DFT results

LDA gives Al₂TeSe (R3m, No. 160) an incompressibility of 29 GPa.
PET-OMat-S (machine-learned potential) gives Co₂NiGaN (P4/mmm, No. 123) an incompressibility of 196 GPa.
PET-OMat-S (machine-learned potential) gives Sr₃Zr₃Co₂Ni₂ (Cm, No. 8) an incompressibility of 40 GPa.
EAM (force field) predicts that AgCuAl (P3m1, No. 156) has an incompressibility of 120 GPa.
MACE-MPA-0 (machine-learned potential) predicts that CsLiTa₂O₆ (Pmm2, No. 25) (remark: doubtful: it relaxed to a cell whose proportions differ from the given one's by over 8%) has an incompressibility of 33 GPa.
MACE-MPA-0 (machine-learned potential) gives Mn₂AuPdNi₄ (Pmmm, No. 47) an incompressibility of 162 GPa.
r2SCAN predicts that BeTe (Fm-3m, No. 225) has an incompressibility of 69 GPa. Experimentally, BeTe (zinc blende (B3), F-43m) has a bulk modulus of 66.8 GPa (powder, 300 K).
SevenNet-0 (machine-learned potential) predicts that NbZr₃O₈ (R-3m, No. 166) has an incompressibility of 218 GPa.
SevenNet-0 (machine-learned potential) predicts that Sr₂PbTiO₆ (P4mm, No. 99) (remark: doubtful: it relaxed to a cell whose proportions differ from the given one's by over 8%) has an incompressibility of 72 GPa.
r2SCAN predicts that open-framework Si (Si24) has an incompressibility of 84 GPa. As measured, it has a bulk modulus of 91 GPa (powder, synchrotron X-ray diffraction in a diamond anvil cell).
PET-OMat-S (machine-learned potential) gives Cr4AlN3 (P63/mmc) an incompressibility of 199 GPa.
PET-OMat-S (machine-learned potential) predicts that NbTiAl10 (P312) has an incompressibility of 97 GPa.
PBEsol predicts that NbP (P-6m2) has an incompressibility of 200 GPa. Experiment gives NbP (I41md) a bulk modulus of 207 GPa (synchrotron XRD in a diamond anvil cell).
PET-MAD-S 1.6+D3(BJ) (machine-learned potential) predicts that In₄GaN₅ (R3m, No. 160) has an incompressibility of 148 GPa.
CHGNet 0.3.0 (machine-learned potential) predicts that fluorite-type CoSi₂ has an incompressibility of 163 GPa. Experiment gives CoSi2 (Fm-3m) a bulk modulus of 158 GPa (298 K, 660 Å film on Si(100), from fitted C11 and C12, Brillouin scattering).
MACE-MPA-0 (machine-learned potential) gives TiOsTe (F-43m, No. 216) an incompressibility of 187 GPa.
PBEsol gives TaNb₃N₄ (Pmm2, No. 25) an incompressibility of 345 GPa.
SevenNet-0 (machine-learned potential) predicts that RuNi3CuAl5 (P4mm) has an incompressibility of 150 GPa.
r2SCAN gives cubic perovskite PbMoO₃ (Pm-3m, No. 221) an incompressibility of 206 GPa.
SevenNet-0 (machine-learned potential) gives Sc₂O₂Te (I4/mmm, No. 139) an incompressibility of 74 GPa.
PET-MAD-S 1.6 (machine-learned potential) gives InGaSb2 (Cm) an incompressibility of 45 GPa.
PET-OMat-S (machine-learned potential) predicts that Sc₂Ta₂Al₃ (P6/mmm, No. 191) has an incompressibility of 108 GPa.
r2SCAN predicts that IrNi (P4/mmm, No. 123) has an incompressibility of 299 GPa.
PET-OMat-S (machine-learned potential) predicts that BiSe (Fm-3m, No. 225) has an incompressibility of 74 GPa.